| compound | symmetry | case | method | remark | top zone-centre optical mode [cm⁻¹] | experiment |
|---|---|---|---|---|---|---|
| Ca2PbSb2 | Immm | - | hybrid DFT (HSE06) | without LO-TO splitting | 187 | - |
| Hf2ZrGa3Al6 | Fmmm | +0.8% biaxial strain in the (001) plane | DFT (r2SCAN) | without LO-TO splitting | 328 | - |
| MoB3 | R-3m | - | DFT-PBEsol | without LO-TO splitting | 970 | - |
| rhombohedral NiF3 | R-3c | - | BLYP | without LO-TO splitting | 509 | - |
| MgGa2HfO6 | R3 | +1.2% uniaxial strain along [11-20] | DFT-PBEsol | without LO-TO splitting | 667 | - |
| Ba2ScRuO6 | Fm-3m | - | MACE-MPA-0 (machine-learned potential) | not the ground state; without LO-TO splitting | 718 | - |
| LiYTe2 | P3m1 | - | DFT-PBEsol | without LO-TO splitting | 329 | - |
| LaBi4AgS8 | R3m | on the lattice of LaIn4AgS8 | DFT (r2SCAN) | without LO-TO splitting | 370 | - |
| Ti2Ag | I4/mmm | -1.5% uniaxial strain along [001] | DFT (r2SCAN) | without LO-TO splitting | 299 | - |
| Ti4AuAg | Cmmm | - | SevenNet-0 (machine-learned potential) | without LO-TO splitting | 263 | - |
| SrAg2Au | R3m | - | MACE-MPA-0 (machine-learned potential) | without LO-TO splitting | 140 | - |
| chalcopyrite CuGaS2 | I-42d | -3% uniaxial strain along [110] | DFT (r2SCAN) | without LO-TO splitting | 369 | unstrained CuGaS2 (chalcopyrite, I-42d): highest zone-centre phonon 372 cm⁻¹ (Raman spectroscopy) |
| PdAl2 | Fm-3m | - | hybrid DFT (HSE06) | without LO-TO splitting | 278 | - |
| NbOsBi | F-43m | on the lattice of NbOsSb | DFT-PBEsol | without LO-TO splitting | 203 | - |
| InAl2P2As | Imm2 | - | DFT (r2SCAN) | without LO-TO splitting | 435 | - |
| Al4NP2As | Pm | on the lattice of Ga4NP2As | GFN1-xTB (tight binding) | without LO-TO splitting | 411 | - |
| rock-salt InN | Fm-3m | -2.4% biaxial strain in the (110) plane | SOGGA | without LO-TO splitting | 371 | InN (F-43m): highest zone-centre phonon 457 cm⁻¹ (film, Raman scattering) |
| MoRuIrO6 | P3m1 | +1% biaxial strain in the (0001) plane | PET-OMat-S (machine-learned potential) | without LO-TO splitting | 595 | - |
| Ba2SrRuO6 | R-3 | - | DFT (r2SCAN) | not the ground state; without LO-TO splitting | 738 | - |
| CsCl-type IrAl | - | +2.25% biaxial strain in the (110) plane | WC | without LO-TO splitting | 300 | - |
| CdSiP2 chalcopyrite | - | - | PET-OMAD-S (machine-learned potential) | without LO-TO splitting | 473 | - |
| CdBeSSe | Pmn2_1 | +2.4% biaxial strain in the (001) plane | DFT (r2SCAN) | without LO-TO splitting | 535 | - |
| Ti2Se3 | R-3c | - | HISS | without LO-TO splitting | 390 | - |
| Au3AsTe4 | I-42m | +0.75% biaxial strain in the (001) plane | DFT-PBEsol | without LO-TO splitting | 170 | - |
| Mg2Pd3Zn | P4/mmm | - | DFT (r2SCAN) | without LO-TO splitting | 291 | - |
| ThOHCl | R-3m | - | r2SCAN+D4 | without LO-TO splitting | 1322 | - |
| tetragonal VIr | - | +5.4% shear strain between [110] and [001] | MACE-MPA-0 (machine-learned potential) | without LO-TO splitting | 225 | - |
| Zn4RhCu | I4/mmm | - | DFT (r2SCAN) | without LO-TO splitting | 289 | - |
| LaCuNiP2 | I-4m2 | - | MACE-MPA-0 (machine-learned potential) | without LO-TO splitting | 264 | - |
| Au3SbSe4 | P-43m | - | DFT (r2SCAN) | without LO-TO splitting | 147 | - |
| Ar | P6_3/mmc | at 3 GPa | r2SCAN+D3(BJ) | without LO-TO splitting | 150 | - |
| Cu2InGaSe4 | I-42m | - | DFT-PBEsol | without LO-TO splitting | 249 | - |